crystal, symmetry, system, functional, volume [Å³ per atom], experimental value
NaCaCo2F7, Imma, -, PBE+U, 13.1, -
AgF6TiTl2, "Fm-3m, No. 225", +1% (001) biaxial strain, PBE, 18.8, -
indium (In), "Cmce, No. 64", -, PBEsol, 28.3, In (I4/mmm): volume = 26.02 Å³/atom (diffraction)
Hf2S2Se6TiZr, "Cm, No. 8", +1.5% (100) biaxial strain, rev-vdW-DF2, 24.0, -
cubic calcium titanium oxide, -, +2% (001) biaxial strain, r2SCAN, 11.8, unstrained CaTiO3 (Pnma): volume = 11.17 Å³/atom (diffraction)
HfO6Pb2Sn, "P4/mmm, No. 123", -, PBEsol, 13.7, -
C2GeSi3, "Imm2, No. 44", -, PBEsol, 12.9, -
wurtzite beryllium telluride, -, -, PBE, 22.8, -
GeNi4Si3, "Pm, No. 6", -2.4% (010) biaxial strain, MACE-MPA-0 (machine-learned potential), 12.4, -
O9ReW2, "Cmmm, No. 65", +0.75% uniaxial deformation along [100], PBE, 14.0, -
H6KLaZn, "P3m1, No. 156", -, PBEsol, 10.8, -
hcp Ni, P63/mmc, -, r2SCAN, 10.5, "Ni (Fm-3m): volume = 10.94 Å³/atom (293 K, diffraction)"
eta-AuSn4, "Ccce, No. 68", -, revPBE+D3(BJ), 24.9, AuSn4 (Aea2): volume = 24.84 Å³/atom (diffraction)
Co2Si2TiV, "P2_1/m, No. 11", -, PET-OMat-S (machine-learned potential), 12.5, -
rubidium nickel chloride (RbNiCl3), "P6_3/mmc, No. 194", -1% uniaxial deformation along [0001], r2SCAN, 24.6, unstrained RbNiCl3 (P63/mmc): volume = 24.74 Å³/atom (diffraction)
InGa3Se3S, P3m1, -, PBE+D3(BJ), 24.8, -
Al2GaInN4, "P3m1, No. 156", -, PBEsol, 11.9, -
O3PbRu, "Pm-3m, No. 221", -, r2SCAN, 12.4, -
AlIn3N4, "Pm, No. 6", -0.75% (100) biaxial strain, PET-OMat-S (machine-learned potential), 14.4, -
RbCo9Au5, P63/mmc, -, PBE, 17.5, -
CeCu2Ge2, "I4/mmm, No. 139", -, AM05, 16.8, -
C2PbSi, "P-3m1, No. 164", -, rev-vdW-DF2, 14.5, -
lithium aluminum selenide (LiAlSe2), "Pna2_1, No. 33", -, LDA, 22.3, -
Fe2PdPt, "I4/mmm, No. 139", -, PBE, 13.9, -
NaBiTeSe, P3m1, P3m1 order with 17% unlike pairs, PBE, 38.3, -
In4PBi3, Amm2, -, MACE-MPA-0 (machine-learned potential), 29.0, -
Ag2As2S3Te3, "Cm, No. 8", +0.5% (001) biaxial strain, PBE, 30.9, -
Cr2LaLiO6, "Pmc2_1, No. 26", -, PBE+U, 11.1, -
MoSe2Te2W, "P3m1, No. 156", +2.25% (0001) biaxial strain, PBE+D3(BJ), 22.6, -
Al2As4Ga3InP2, "P1, No. 1", -2% uniaxial deformation along [100], PBEsol, 22.4, -
O6Pb2SnTi, "I4/m, No. 87", -, MACE-MPA-0 (machine-learned potential), 13.2, -
SnZnO2, P4mm, -, PBE+D3(BJ), 16.7, -